With HSE06, we obtain for tetragonal TaPt (P4/nmm, tetragonal) (-3% equibiaxial strain in (100)) (remark: without LO-TO splitting) a highest phonon wavenumber at q = 0 (without LO–TO splitting) of 193 cm-1.
With r²SCAN, we obtain for tetragonal Cs2KMoBrF5 (I4mm, tetragonal) (-1.5% equibiaxial strain in (001)) (remark: without LO-TO splitting) a highest phonon wavenumber at q = 0 (without LO–TO splitting) of 483 cm-1.
Calculations on rhombohedral ordered In0.75Ga0.25Se0.5S0.5 (R3m, rhombohedral) (uniaxial strain ε = -1.5% along [11-20]) with PET-OMat-S+D3(BJ) (machine-learned potential) (remark: without LO-TO splitting) yield a highest phonon wavenumber at q = 0 (without LO–TO splitting) of 289 cm-1.
Calculations on tetragonal ordered Sr1.5Ca0.5Zn (P4/mmm, tetragonal) with PBEsol (remark: without LO-TO splitting) yield a highest phonon wavenumber at q = 0 (without LO–TO splitting) of 131 cm-1.
With rVV10, we obtain for monoclinic ordered SbSeI0.75Cl0.25 (Cm, monoclinic) (remark: without LO-TO splitting) a highest phonon wavenumber at q = 0 (without LO–TO splitting) of 198 cm-1.
Calculations on trigonal SrMg2H6 (P-31m, trigonal) (-2.25% equibiaxial strain in (11-20)) with PBEsol (remark: without LO-TO splitting) yield a highest phonon wavenumber at q = 0 (without LO–TO splitting) of 1356 cm-1.
With HSE06, we obtain for tetragonal LiCo2P2 (I4/mmm, tetragonal) (remark: without LO-TO splitting) a highest phonon wavenumber at q = 0 (without LO–TO splitting) of 561 cm-1.
With SevenNet-0 (machine-learned potential), we obtain for cubic ordered Ba0.25Sr0.75O (Pm-3m, cubic) (-2% equibiaxial strain in (001)) (remark: without LO-TO splitting) a highest phonon wavenumber at q = 0 (without LO–TO splitting) of 306 cm-1.
With PBEsol, we obtain for trigonal Hf2Ti2O (P-3m1, trigonal) (remark: without LO-TO splitting) a highest phonon wavenumber at q = 0 (without LO–TO splitting) of 458 cm-1.
Calculations on trigonal H2As2ZrO6 (P-3m1, trigonal) (in the unit cell of H2P2ZrO6) with LDA (remark: without LO-TO splitting) yield a highest phonon wavenumber at q = 0 (without LO–TO splitting) of 2263 cm-1.
With PET-OMAD-S (machine-learned potential), we obtain for tetragonal KNaCdS2 (I-4m2, tetragonal) (remark: without LO-TO splitting) a highest phonon wavenumber at q = 0 (without LO–TO splitting) of 294 cm-1.
Calculations on rhombohedral ordered Cd0.25Zn0.75O (R3m, rhombohedral) (-2.4% equibiaxial strain in (11-20)) with PBEsol (remark: without LO-TO splitting) yield a highest phonon wavenumber at q = 0 (without LO–TO splitting) of 579 cm-1.
With vdW-DF3-opt1, we obtain for orthorhombic C4N6 (Cmce, orthorhombic) (under 6 GPa) (remark: without LO-TO splitting) a highest phonon wavenumber at q = 0 (without LO–TO splitting) of 2335 cm-1.
Calculations on orthorhombic TiV2Ga3 (Cmmm, orthorhombic) (uniaxial strain ε = +1.2% along [010]) with PET-OMAD-S (machine-learned potential) (remark: without LO-TO splitting) yield a highest phonon wavenumber at q = 0 (without LO–TO splitting) of 306 cm-1.
With r²SCAN, we obtain for tetragonal Co2Pt2IrAl (P4mm, tetragonal) (in the unit cell of Co2Pt2NiAl) (remark: without LO-TO splitting) a highest phonon wavenumber at q = 0 (without LO–TO splitting) of 361 cm-1.
With r²SCAN, we obtain for tetragonal Ca4PbTe5 (I4/mmm, tetragonal) (shear strain of +1.8% between the [100] and [001] directions) (remark: without LO-TO splitting) a highest phonon wavenumber at q = 0 (without LO–TO splitting) of 187 cm-1.
Calculations on tetragonal BaAuZnGe2 (I4mm, tetragonal) with MACE-MPA-0 (machine-learned potential) (remark: without LO-TO splitting) yield a highest phonon wavenumber at q = 0 (without LO–TO splitting) of 153 cm-1.
Calculations on trigonal SrInGeH (P3m1, trigonal) with SevenNet-0 (machine-learned potential) (remark: without LO-TO splitting) yield a highest phonon wavenumber at q = 0 (without LO–TO splitting) of 736 cm-1.
With r²SCAN, we obtain for tetragonal ordered Ga0.2Al0.8N (I4/m, tetragonal) (uniaxial strain ε = +1% along [001]) (remark: without LO-TO splitting) a highest phonon wavenumber at q = 0 (without LO–TO splitting) of 722 cm-1.
Calculations on monoclinic VBiO5 (C2/c, monoclinic) (in the unit cell of VSbO5) with PBEsol (remark: without LO-TO splitting) yield a highest phonon wavenumber at q = 0 (without LO–TO splitting) of 896 cm-1.
With SevenNet-0 (machine-learned potential), we obtain for tetragonal TiGe2 (I4/mmm, tetragonal) (remark: without LO-TO splitting) a highest phonon wavenumber at q = 0 (without LO–TO splitting) of 148 cm-1.
With PBEsol, we obtain for hexagonal VCrIr3Co3 (P-6m2, hexagonal) (remark: without LO-TO splitting) a highest phonon wavenumber at q = 0 (without LO–TO splitting) of 286 cm-1.
With r²SCAN, we obtain for monoclinic FeCr2S4 (C2/m, monoclinic) (biaxially strained by -2.4% in the (001) plane, cell otherwise fixed) (remark: without LO-TO splitting) a highest phonon wavenumber at q = 0 (without LO–TO splitting) of 464 cm-1. When unstrained FeCr2S4 (cubic spinel, Fd-3m) is measured, the highest zone-centre phonon is 380 cm⁻¹ (single crystal, FIR reflectivity).
With r²SCAN, we obtain for Sc2CuGa3 (P3m1) (remark: without LO-TO splitting) a highest phonon wavenumber at q = 0 (without LO–TO splitting) of 267 cm-1.